PET-OMat-S+D3(BJ) (machine-learned potential) run on Bi2BrI5 [Cm], sheet, 2 layers finished: cleaving energy = 0.19 J m-2
PBEsol run on diamond-cubic Ge [Fd-3m] finished: volume = 22.8 Å3/atom [observed: volume 22.64 Å³/atom (298 K, diffraction)]
revPBE+D3(BJ) run on Al1 C1 La3 [Pm-3m, #221], Sn-for-Al substitution, 1 in 8 finished: density of states within about 0.4 eV of the Fermi energy = 0.669 states/eV per atom
PBE run on (1 1 0) rock salt ZrN surface, 13.0 Å film finished: vacuum work function = 2.92 eV [observed: ZrN (Fm-3m): work function 3.9 eV]
PBEsol run on LaCu2Ni3 [P6/mmm] finished: volume = 14.2 Å3/atom
EAM (force field) run on Zr [Fm-3m], (001) surface, 4.5 Å film finished: surface energy per unit area = 1.38 J m-2 [observed: Zr (α (hcp), P63/mmc): mean surface energy 1.9 J/m²]
SevenNet-0 (machine-learned potential) run on BiCuSeO [P4/nmm], neutral Bi vacancy, 32-atom cell, from the pure elements finished: E_f = 0.74 eV
MACE-MPA-0+D3(BJ) (machine-learned potential) run on Mo1 Se3 Te1 W1 [C2/m, #12] finished: formation enthalpy = -0.53 eV atom⁻¹
r²SCAN run on Ni1 Pd1, (110) thin film, about 9 Å thick ({100} on the underlying cubic axes), with Pt for the outermost Pd finished: calculated E_gap = 0.00 eV
PET-OMAD-S+D3(BJ) (machine-learned potential) run on β-HgS finished: volume = 24.6 Å3/atom [observed: volume 25.05 Å³/atom (diffraction)]
LDA run on Ni1 Sn1 Zr1 [I-4m2, #119], Al-for-Sn substitution, under -1% of biaxial strain in the (001) plane, 1 in 8 finished: energy of substitution = 1.00 eV
r²SCAN run on Cu1 I2 O2 Sr2, La-for-Sr substitution in a sheet, 25% La finished: vacuum work function = 4.57 eV
r²SCAN run on (0 0 1) α-SrSi2 surface, 4.9 Å film finished: vacuum work function = 3.33 eV
MACE-MPA-0+D3(BJ) (machine-learned potential) run on K2 O3 Zr1 [Pnma, #62], Ca-for-K substitution, 1 in 8 finished: energy of substitution = -0.78 eV
LDA run on orthorhombic Sb2Se3 [Pnma, #62] finished: volume = 26.1 Å3/atom [observed: volume 27.09 Å³/atom (diffraction)]
HSE06 run on Hf1 Se4 Sn1, nanosheet (remark: doubtful: the step to a band edge, which was taken from another method's bands, may not hold here) finished: calculated E_gap = 0.00 eV
PET-OMat-S (machine-learned potential) run on NaBiS2 [R-3m], (11-20) surface, 8.1 Å film finished: surface energy per unit area = 0.34 J m-2
PBEsol run on (11-20) Si2 Ta1 Ti1 surface [P-6m2, #187], 5.8 Å film finished: surface energy per unit area = 2.09 J m-2
LAK run on Zr5CN4 [R-3m] (remark: doubtful: it includes the strain energy of another functional's geometry) finished: formation enthalpy = -1.66 eV atom⁻¹
PBEsol run on In, (001) film, about 9 Å thick finished: vacuum work function = 4.05 eV
PBE+D3(BJ) run on Mo2 Se3 Te1 [P3m1, #156], Bi-for-Mo substitution (next to 6 Se), 1 in 8 (remark: doubtful: the moment doesn't fit the electron count, so bands are partly filled on this k-mesh) finished: total spin magnetic moment of the cell = 0.631 Bohr magnetons, max. atomic spin moment ms = 0.158 Bohr magnetons
revPBE run on Hf1 O4 Sn1 [Cmmm, #65], neutral Sn-on-Hf antisite defect, 24-atom cell, from the pure elements (remark: doubtful: it includes the strain energy of another functional's geometry) finished: E_f = 5.47 eV
r²SCAN+D3(BJ) run on S1 Se3 W2 [P3m1, #156], Sb-for-W substitution (next to 3 S and 3 Se), 1 in 8 finished: lattice parameter a = 3.355 Å, c lattice constant = 12.74 Å, average distance from the dopant site to its 6 nearest neighbors = 2.610 Å, per-atom volume change ΔV/V0 = 4.248 %
AM05 run on Ni2BiAsP2 [P21] (remark: doubtful: it includes the strain energy of another functional's geometry) finished: alloy formation enthalpy from the Pca21 parent compounds NiAsP and NiBiP = 38.38 meV per atom